cubic ordered Ba$_{0.5}$Ca$_{0.5}$HfO$_{3}$ [Fm-3m, cubic] was studied in DFT (PBEsol), where its Poisson's ratio (Voigt–Reuss–Hill average) equals 0.252, its longitudinal sound velocity v$_{l}$ (polycrystalline) equals 6.480 km/s, its polycrystalline transverse sound velocity equals 3.733 km/s and its elastic-constant Debye temperature T$_{D}$ equals 513.9 K.
Within rev-vdW-DF2, c-BP is found to have a Poisson's ratio (Voigt–Reuss–Hill average) of 0.128, a Vickers hardness H$_{V}$ from an empirical formula of 24.54 GPa, a longitudinal sound velocity v$_{l}$ (polycrystalline) of 11.33 km/s, a polycrystalline transverse sound velocity of 7.399 km/s and an elastic-constant Debye temperature T$_{D}$ of 1064 K. In the lab, it shows a Poisson's ratio of 0.19, a microindentation hardness of 32 GPa (sphalerite, 100 g load) and a Debye temperature of 985 K.
MgO [F-43m] was studied in DFT (r2SCAN), where its Poisson's ratio (Voigt–Reuss–Hill average) equals 0.325, its longitudinal sound velocity v$_{l}$ (polycrystalline) equals 8.365 km/s, its polycrystalline transverse sound velocity equals 4.261 km/s and its elastic-constant Debye temperature T$_{D}$ equals 623.9 K. Experimentally, MgO (Fm-3m) has a transverse speed of sound of 6.05 km/s (Voigt-Reuss-Hill average of measured elastic constants) and a Debye temperature of 940 K. Experimentally, MgO (cubic, Fm-3m) has a Poisson's ratio of 0.175 (polycrystal, 293 K). Experimentally, MgO (rock salt, Fm-3m) has a longitudinal speed of sound of 9.71 km/s (polycrystal).
face-centered cubic Ag was studied in DFT (r2SCAN), where its Poisson's ratio (Voigt–Reuss–Hill average) equals 0.368, its longitudinal sound velocity v$_{l}$ (polycrystalline) equals 3.751 km/s, its polycrystalline transverse sound velocity equals 1.716 km/s and its elastic-constant Debye temperature T$_{D}$ equals 222.7 K. In the lab, it shows a Poisson's ratio of 0.37 (polycrystal, 295 K), a longitudinal speed of sound of 3.65 km/s (isotropic), a transverse speed of sound of 1610 m/s (298 K) and a Debye temperature of 212 K.
rock-salt NaF [Fm-3m, cubic] was studied in PBE+D3(BJ), where its Poisson's ratio (Voigt–Reuss–Hill average) equals 0.249, its longitudinal sound velocity v$_{l}$ (polycrystalline) equals 5.744 km/s, its polycrystalline transverse sound velocity equals 3.321 km/s and its elastic-constant Debye temperature T$_{D}$ equals 474.7 K. As measured, it has a Poisson's ratio of 0.24 (cubic, 293 K, polycrystal average from single-crystal data), a longitudinal speed of sound of 5.67 km/s (298 K), a transverse speed of sound of 3.33 km/s (cubic, single crystal, 298 K) and a Debye temperature of 473 K (298 K, from elastic constants).
cubic ZrC [Fm-3m, cubic] (on the lattice of TiC) was studied in DFT (PBEsol), where its Poisson's ratio (Voigt–Reuss–Hill average) equals 0.299, its longitudinal sound velocity v$_{l}$ (polycrystalline) equals 10.39 km/s, its polycrystalline transverse sound velocity equals 5.564 km/s and its elastic-constant Debye temperature T$_{D}$ equals 861.7 K. When unstrained ZrC (NaCl type, Fm-3m) is measured, the Debye temperature is 690 K (from elastic constants). When unstrained ZrC (face-centred cubic, Fm-3m) is measured, the Poisson's ratio is 0.2.
spinel ZnIn$_{2}$O$_{4}$ [Fd-3m, cubic] was studied in PBEsol+D3, where its Poisson's ratio (Voigt–Reuss–Hill average) equals 0.330, its longitudinal sound velocity v$_{l}$ (polycrystalline) equals 5.922 km/s, its polycrystalline transverse sound velocity equals 2.980 km/s and its elastic-constant Debye temperature T$_{D}$ equals 426.0 K.
Cu3Au-type CdPt$_{3}$ was studied in DFT (PBE) (remark: doubtful), where its Poisson's ratio (Voigt–Reuss–Hill average) equals 0.373 and its longitudinal sound velocity v$_{l}$ (polycrystalline) equals 3.859 km/s.
Within DFT (PBEsol), cubic GaY$_{3}$N$_{4}$ [P-43m, cubic] is found to have a Poisson's ratio (Voigt–Reuss–Hill average) of 0.385, a longitudinal sound velocity v$_{l}$ (polycrystalline) of 5.748 km/s, a polycrystalline transverse sound velocity of 2.490 km/s and an elastic-constant Debye temperature T$_{D}$ of 331.7 K.
CsCl-type RbI [Pm-3m, cubic] was studied in DFT (PBE), where its Poisson's ratio (Voigt–Reuss–Hill average) equals 0.286, its longitudinal sound velocity v$_{l}$ (polycrystalline) equals 2.184 km/s, its polycrystalline transverse sound velocity equals 1.195 km/s and its elastic-constant Debye temperature T$_{D}$ equals 111.4 K. Experiment gives RbI (Fm-3m) a transverse speed of sound of 1.2 km/s (at 298 K). Experiment gives RbI (NaCl structure, Fm-3m) a longitudinal speed of sound of 2.231 km/s (polycrystal, derived from elastic constants and density, VRH average) and a Debye temperature of 100.8 K (from elastic constants, zero pressure). Experiment gives RbI (rock salt, Fm-3m) a Poisson's ratio of 0.303 (298 K, Hill average of measured single-crystal constants, ultrasonic pulse).
cubic ordered Ba$_{0.5}$Ca$_{0.5}$NbO$_{3}$ [Fm-3m, cubic] was studied in DFT (PBEsol), where its Poisson's ratio (Voigt–Reuss–Hill average) equals 0.305, its longitudinal sound velocity v$_{l}$ (polycrystalline) equals 7.230 km/s, its polycrystalline transverse sound velocity equals 3.829 km/s and its elastic-constant Debye temperature T$_{D}$ equals 540.1 K.
rock-salt YSb [Fm-3m, cubic] was studied in DFT (PBEsol), where its Poisson's ratio (Voigt–Reuss–Hill average) equals 0.264, its longitudinal sound velocity v$_{l}$ (polycrystalline) equals 4.325 km/s, its polycrystalline transverse sound velocity equals 2.450 km/s, its elastic-constant Debye temperature T$_{D}$ equals 265.1 K and its Fermi-surface average of v$_{F}$ equals 7.474 10⁵ m/s.
Within DFT (PBEsol), cubic perovskite CsMnF$_{3}$ (remark: not the ground state) is found to have a Poisson's ratio (Voigt–Reuss–Hill average) of 0.308, a longitudinal sound velocity v$_{l}$ (polycrystalline) of 4.688 km/s, a polycrystalline transverse sound velocity of 2.468 km/s and an elastic-constant Debye temperature T$_{D}$ of 325.6 K.
Within PW91, cubic Ti$_{4}$C$_{3}$N [Pm-3m, cubic] is found to have a Poisson's ratio (Voigt–Reuss–Hill average) of 0.200, a longitudinal sound velocity v$_{l}$ (polycrystalline) of 10.20 km/s, a polycrystalline transverse sound velocity of 6.242 km/s and an elastic-constant Debye temperature T$_{D}$ of 952.4 K.
cubic LaB$_{6}$ [Pm-3m, cubic] (on the lattice of YB6) was studied in DFT (PBE), where its Poisson's ratio (Voigt–Reuss–Hill average) equals 0.217, its longitudinal sound velocity v$_{l}$ (polycrystalline) equals 8.924 km/s, its polycrystalline transverse sound velocity equals 5.366 km/s and its elastic-constant Debye temperature T$_{D}$ equals 824.9 K. In experiments on unstrained LaB6 (Pm-3m), the Poisson's ratio is 0.2 and the Debye temperature is 468 K (from resistivity below 300 K, all phonon modes considered).
alpha-Sn [Fd-3m] was studied in DFT (PBE), where its Poisson's ratio (Voigt–Reuss–Hill average) equals 0.261, its Vickers hardness H$_{V}$ from an empirical formula equals 3.043 GPa, its longitudinal sound velocity v$_{l}$ (polycrystalline) equals 3.418 km/s, its polycrystalline transverse sound velocity equals 1.943 km/s and its elastic-constant Debye temperature T$_{D}$ equals 193.1 K. As measured, it has a Debye temperature of 210 K (gray). As measured, Sn (I41/amd) has a Poisson's ratio of 0.33 (293 K, annealed), a longitudinal speed of sound of 3.32 km/s (298 K) and a transverse speed of sound of 1670 m/s (298 K, rolled). As measured, Sn (body-centred tetragonal, I41/amd) has a Vickers hardness of 5.2 kgf/mm².
Within PBE+U, TiSiO4 [F-43m] (started as F-43m) is found to have a Poisson's ratio (Voigt–Reuss–Hill average) of 0.395, a longitudinal sound velocity v$_{l}$ (polycrystalline) of 8.754 km/s, a polycrystalline transverse sound velocity of 3.653 km/s and an elastic-constant Debye temperature T$_{D}$ of 443.5 K.
Within r2SCAN+rVV10, zinc-blende GaN [F-43m, cubic] is found to have a Poisson's ratio (Voigt–Reuss–Hill average) of 0.284, a Vickers hardness H$_{V}$ from an empirical formula of 14.81 GPa, a longitudinal sound velocity v$_{l}$ (polycrystalline) of 7.295 km/s, a polycrystalline transverse sound velocity of 4.004 km/s and an elastic-constant Debye temperature T$_{D}$ of 591.1 K. As measured, GaN (F-43m) has a Knoop hardness of 1830 kgf/mm², or 17.95 GPa (zincblende). As measured, GaN (P63mc) has a Poisson's ratio of 0.255 (isotropic average of measured elastic constants), a transverse speed of sound of 4.44 km/s (from the single-crystal elastic constants) and a Debye temperature of 653 K (single crystal, from elastic constants, average of measured single-crystal elastic constants). As measured, GaN (wurtzite, P63mc) has a longitudinal speed of sound of 8 km/s.
Within DFT (LDA), diamond (C) is found to have a Poisson's ratio (Voigt–Reuss–Hill average) of 0.082, a Vickers hardness H$_{V}$ from an empirical formula of 82.61 GPa, a longitudinal sound velocity v$_{l}$ (polycrystalline) of 18.18 km/s, a polycrystalline transverse sound velocity of 12.27 km/s and an elastic-constant Debye temperature T$_{D}$ of 2260 K. As measured, it has a Poisson's ratio of 0.07 (diamond, CVD), a Knoop hardness of 7000 kgf/mm², or 68.65 GPa (diamond, natural), a longitudinal speed of sound of 18200 m/s (diamond, natural diamond), a transverse speed of sound of 12.35 km/s (295 K, Voigt-Reuss-Hill average of measured elastic constants) and a Debye temperature of 2230 K (diamond).
cubic LiGaF$_{4}$ [P-43m, cubic] was studied in DFT (PBEsol), where its Poisson's ratio (Voigt–Reuss–Hill average) equals 0.382.
Within DFT (r2SCAN), rock-salt ScN [Fm-3m, cubic] is found to have a Poisson's ratio (Voigt–Reuss–Hill average) of 0.189, a longitudinal sound velocity v$_{l}$ (polycrystalline) of 10.14 km/s, a polycrystalline transverse sound velocity of 6.281 km/s and an elastic-constant Debye temperature T$_{D}$ of 914.7 K. As measured, it has a Debye temperature of 721 K.
diamond-cubic Ge [Fd-3m, cubic] was studied in DFT (PBE), where its Poisson's ratio (Voigt–Reuss–Hill average) equals 0.205, its Vickers hardness H$_{V}$ from an empirical formula equals 6.648 GPa, its longitudinal sound velocity v$_{l}$ (polycrystalline) equals 4.858 km/s, its polycrystalline transverse sound velocity equals 2.959 km/s and its elastic-constant Debye temperature T$_{D}$ equals 337.4 K. Experiment gives it a Poisson's ratio of 0.28, a microindentation hardness of 7.644 GPa, a longitudinal speed of sound of 5.41 km/s, a transverse speed of sound of 3.18 km/s (298 K, quasi-isotropic) and a Debye temperature of 360 K (3-layer polytype, calorimetric, fitted where Cm = half of 3R).
zinc-blende GaSb was studied in MS2, where its Poisson's ratio (Voigt–Reuss–Hill average) equals 0.249, its Vickers hardness H$_{V}$ from an empirical formula equals 4.988 GPa, its longitudinal sound velocity v$_{l}$ (polycrystalline) equals 4.212 km/s, its polycrystalline transverse sound velocity equals 2.435 km/s and its elastic-constant Debye temperature T$_{D}$ equals 263.3 K. Experimentally, it has a Poisson's ratio of 0.248 (isotropic average of measured elastic constants), a Knoop hardness of 448 kgf/mm² (zincblende, 300 K), a longitudinal speed of sound of 4.26 km/s (298 K), a transverse speed of sound of 2.52 km/s and a Debye temperature of 269 K.
Within DFT (r2SCAN), diamond cubic Si [Fd-3m] is found to have a Poisson's ratio (Voigt–Reuss–Hill average) of 0.213, a Vickers hardness H$_{V}$ from an empirical formula of 10.32 GPa, a longitudinal sound velocity v$_{l}$ (polycrystalline) of 9.018 km/s, a polycrystalline transverse sound velocity of 5.444 km/s and an elastic-constant Debye temperature T$_{D}$ of 657.6 K. In the lab, it shows a Poisson's ratio of 0.28 (298 K), a microindentation hardness of 1150 kgf/mm², a longitudinal speed of sound of 9.04 km/s, a transverse speed of sound of 5.344 km/s (cubic, 0 K) and a Debye temperature of 658 K (diamond).